[SOGGA11-X] Be3ZnS3Se in R3m, rhombohedral: calculated band gap = 4.50 eV
[mBJ] LiBeP in P4/nmm, tetragonal, +1.5% [001] uniaxial strain: directionally averaged hole effective mass (harmonic mean) = 0.409 m0
[DFT (PBEsol)] gamma-silicon nitride in Fd-3m, cubic, +1.8% shear, axes [001] and [110]: energy relative to the unstrained structure = 2.780 meV per atom, tangential stress = 5.967 GPa
[hybrid DFT (HSE06)] Ca2BiSb2 in Immm, orthorhombic: density of states N(E) averaged over approximately E_F ± 0.2 eV = 0.347 states/eV per atom
[DFT (PBEsol)] Y4SbP2Se in P2/m, monoclinic, in the unit cell of Y4AsP2Se: density of states N(E) averaged over approximately E_F ± 0.2 eV = 0.235 states/eV per atom
[hybrid DFT (HSE06)] Cd2Hg4SeS5 in Cm, monoclinic (remark: doubtful: it includes the strain energy of another functional's geometry): mixing energy relative to CdHg2S3 and CdHg2Se3 in the Cmc21 structure = 4.113 meV per atom
[hybrid DFT (HSE06)] BaCa2Ta2O8 in R3m, rhombohedral: electron effective mass m* = 0.45 m0
[DFT (r2SCAN)] Ti5VNiPd in Pmm2, +3% biaxial strain in the (100) plane (remark: without LO-TO splitting): highest optical phonon frequency at Γ = 316 cm-1
[evGW0@r²SCAN] Sr2PtO4 in Cmmm: calculated band gap = 3.17 eV
[DFT (r2SCAN)] BaCaAg4S4 in C2/m: atomic volume = 22.5 Å³ per atom
[DFT (PBEsol)] RbCu2VS4 in Ama2, orthorhombic: frequency of the lowest Γ-point optical mode (negative values denote imaginary frequencies) = 47.02 cm-1
[DFT (PBEsol)] zinc-blende gallium phosphide: atomic volume = 20.1 Å³ per atom; vs measured: volume 20.24 Å³/atom (diffraction)